First-principles data

When PdSi2Zr2 (space group Immm) is calculated with optB88-vdW, the density of states within about 0.2 eV of the Fermi energy is 0.680 states/eV per atom.
We ran GGA-PBEsol on AuO4S (space group I-4) (remark: doubtful: a missing or small moment may come from starting with too little spin, or none) and found that its calculated energy band gap is 0.0 eV.
We ran MACE-MPA-0 (machine-learned potential) on NbRu3TiV (space group P4mm) and found that its formation energy per atom is -0.4 eV per atom.
When SSb3Se (space group Cmcm) is calculated with rev-vdW-DF2 (remark: doubtful), the density of states within about 0.2 eV of the Fermi energy is 0.355 states/eV per atom.
When SSe3Sn5Te (space group I4mm) (-2% strain applied along the [001] axis) is calculated with SOGGA11, the cell volume per atom is 26 A^3/atom.
When Mo3Ti5 (space group P4/mmm) (-1.5% strain applied along the [001] axis) is calculated with MS-B86bl, the density of states within about 0.2 eV of the Fermi energy is 1.541 states/eV per atom.
When Au5Cu5Sn2 (space group P2) (external pressure of 5 GPa) is calculated with SevenNet-l3i5 (machine-learned potential), the cell volume per atom is 16 A^3/atom.
We ran r²SCAN+rVV10+SOC on CRuY2Zn (space group P4/mmm) (+1% biaxial strain parallel to (100)) and found that its density of states within about 0.2 eV of the Fermi energy is 0.270 states/eV per atom.
We ran vdW-DF-C09 on Br4CsLi2Rb (space group Imm2) ([100]–[010] shear strain: +1.2%) and found that its strain energy is 0.058 meV per atom and its τ is 0.051 GPa.
When Br2I2Li2Zn (space group P1) (uniaxially strained by +2% along [010], zero transverse strain) is calculated with GGA-PBEsol, the mh* (harmonic average over directions) is 1.048 m_0, the strain energy is 0.719 meV per atom and the uniaxial normal stress (compression negative) is 0.378 GPa.
We ran SOGGA on MnNi3S4 (space group P-43m) and found that its density of states within about 0.2 eV of the Fermi energy is 0.526 states/eV per atom.
We ran DFT-LDA on CdMgO4Zn2 (space group R3m) (+2% biaxial strain parallel to (11-20)) and found that its electron effective mass m* is 0.15 m_0.
When YNi2TaO6 (space group R3) (on the lattice of ScNi2TaO6) is calculated with r2SCAN meta-GGA, the elastic stiffness coefficient c33 is 253.3 GPa, the elastic stiffness coefficient c44 is 83.32 GPa, the maximum local spin moment is 1.596 μB, the ν_VRH is 0.353, the polycrystalline longitudinal elastic wave velocity vl is 6.335 km/s and the speed of sound (shear waves, polycrystal) is 3.017 km/s.
When Cu3In8Ir (space group Pm-3m) is calculated with optB86b-vdW, the cell volume per atom is 21 A^3/atom.
When Cu2GeSSe2 (space group Cmc2_1) is calculated with r2SCAN meta-GGA, the cell volume per atom is 20 A^3/atom.
We ran rev-vdW-DF2 on Al3Ga5Se5Te3 (space group P3m1) (external pressure of 0.5 GPa) and found that its mh* (harmonic average over directions) is 0.321 m_0.
When B3N4Sb (space group Amm2) is calculated with MS2, the density of states within about 0.2 eV of the Fermi energy is 0.098 states/eV per atom.
When Al4CoCu2Ta (space group P4/mmm) is calculated with DFT-LDA, the magnetic moment is 0.0 μ_B/atom.
We ran HSE06+D3 on CHBr3 (space group P6_3) (external pressure of 3 GPa) and found that its calculated energy band gap is 4.8 eV.
When GeNi2SiTi2 (space group P2_1/m) (external pressure of 4 GPa) is calculated with r2SCAN meta-GGA, the maximum distance from Ni to its first-shell neighbors is 2.961 Å and the volumetric strain is -2.120 %.
When N2Sn3Zn (space group P6_3/mmc) is calculated with GGA-PBEsol, the formation energy per atom is 0.3 eV per atom.
When GeSbTe3 (space group R3m) (+3% biaxial strain parallel to (0001)) is calculated with rev-vdW-DF2, the density of states within about 0.2 eV of the Fermi energy is 0.725 states/eV per atom and the average in-plane normal stress (+ tensile, − compressive) is 0.919 GPa.
When Fe2InZr (space group P4/mmm) is calculated with MACE-MPA-0 (machine-learned potential), the cell volume per atom is 16 A^3/atom.
When AlF5Na2 (space group Immm) (keeping the Ag2AlF5 lattice) is calculated with HSE06 hybrid DFT, the calculated energy band gap is 8.5 eV.
When C6H5N3OS (space group P2_1) (external pressure of 4 GPa) is calculated with PET-MAD-S 1.6+D3(BJ) (machine-learned potential), the lowest q = 0 optical phonon frequency ν_opt (minus sign if imaginary) is 42.29 cm-1.
When L12 GaPt3 is calculated with DFT-LDA, the cell volume per atom is 14 A^3/atom. Measurements on GaPt3 (P4/mbm) find a volume of 14.76 Å³/atom (diffraction).
When HfSnTaTe6 (space group P3m1) is calculated with r²SCAN+D3(BJ), the density ρ is 7.601 g/cm^3, the average nearest-neighbor distance ⟨dNN⟩ is 2.870 Å, the lattice constant a is 3.930 Å, the lattice parameter c is 20.31 Å and the mean distance between the tellurium site and the 3 closest atoms is 2.870 Å.
We ran GW (G0W0 from PBEsol) on Al2BaHf2O8 (space group P-3) and found that its calculated direct gap Eg,dir is 6.299 eV.
When AlGa2In3P6 (space group Pm) ([010]–[100] shear strain: +4.5%) is calculated with rSCAN, the mh* (harmonic average over directions) is 0.252 m_0.
When C3H5NS2 (space group P-1) (external pressure of 6 GPa) is calculated with r²SCAN+D3(BJ), the mh* (harmonic average over directions) is 0.905 m_0.
When RhYZn4 (space group F-43m) is calculated with MACE-MPA-0 (machine-learned potential), the formation energy per atom is -0.5 eV per atom.
When AsB6NP4 (space group P3m1) is calculated with GGA-PBEsol, the elastic stiffness coefficient c33 is 493.3 GPa, the elastic stiffness coefficient c44 is 113.3 GPa, the ν_VRH is 0.264, the calculated Vickers hardness (empirical relation) is 14.84 GPa, the polycrystalline longitudinal elastic wave velocity vl is 9.363 km/s and the speed of sound (shear waves, polycrystal) is 5.301 km/s.